Simulation summary

r2SCAN predicts that BaZnO [Cmcm] has a volume per atom of 19.4 A^3/atom.
HSE06 predicts that Cu3Pt2GaIr6S16 [I-42m] has a volume per atom of 17.5 A^3/atom.
r2SCAN+rVV10 gives CoTiW2S6 [Pbcm] a volume per atom of 16.3 A^3/atom.
r2SCAN gives BaLa3O3 [P4/nmm] a volume per atom of 23.3 A^3/atom.
r2SCAN gives Zr6MnRu3Al2O2 [R-3m] a volume per atom of 15.7 A^3/atom.
r2SCAN+rVV10 gives Bi2MnHfS6 [C2/m] a volume per atom of 21.8 A^3/atom.
r2SCAN gives Tl2MoO6 [I4_1/a] a volume per atom of 12.8 A^3/atom.
r2SCAN+rVV10 predicts that Ag2Nb2S5 [Cmcm] has a volume per atom of 20.0 A^3/atom.
r2SCAN gives Sr3O2(SO4) [I4_1/amd] a volume per atom of 20.2 A^3/atom.
r2SCAN predicts that Sc3ZrN [P6_3/mmc] has a volume per atom of 19.1 A^3/atom.
r2SCAN predicts that Ni5Mn4Al6Ge3O24 [Cm] has a volume per atom of 10.0 A^3/atom.
r2SCAN+rVV10 predicts that Al5BiP4 [Pna2_1] has a volume per atom of 22.2 A^3/atom.
r2SCAN gives TaFeC [P4/mmm] a volume per atom of 12.1 A^3/atom.
r2SCAN+rVV10 gives Ca2SCl2 [R-3m] a volume per atom of 25.6 A^3/atom.
r2SCAN predicts that SrCuAsF7 [P6_3mc] has a volume per atom of 15.7 A^3/atom.
r2SCAN+rVV10 predicts that Tm4LuOsTe4 [P-1] has a volume per atom of 27.6 A^3/atom.
r2SCAN+U gives NiFe2SiO6 [P2_1/c] a volume per atom of 11.0 A^3/atom.
r2SCAN+U gives TiNb2O4 [P1] a volume per atom of 11.8 A^3/atom.
revTPSS predicts that FeAl [Imma] has a volume per atom of 12.3 A^3/atom. Experiment gives FeAl (Pm-3m) a volume of 12.32 Å³/atom (diffraction).
r2SCAN gives CuMoO4 [Cmcm] a volume per atom of 12.8 A^3/atom. Measurements on CuMoO4 (P-1) find a volume of 11.13 Å³/atom (diffraction).
r2SCAN gives Ac4Fe4NiGe7 [Cm] a volume per atom of 21.4 A^3/atom.
r2SCAN+rVV10 gives HfIrSiTe6 [P2/m] a volume per atom of 29.9 A^3/atom.
r2SCAN+U predicts that FeInHf2O6 [P21/c] has a volume per atom of 13.7 A^3/atom.
BEEF-vdW predicts that Cu3AlTe4 [I-42m] has a volume per atom of 27.6 A^3/atom.